DFT results

rutile WO2 (space group P42/mnm) | HSEsol+SOC | computed electronic band gap 0.00 eV
CuO (space group F-43m), +2.4% [110] uniaxial strain | DFT-PBEsol | mean atomic volume 11.0 Å³ per atom [observed: unstrained CuO (C2/c): volume 10.13 Å³/atom (diffraction)]
Ga5N2Sb3 (space group Imm2) | DFT-PBEsol | computed electronic band gap 0.00 eV
CrV3 (space group Immm) | hybrid DFT (HSE06) | E_f 0.18 eV/atom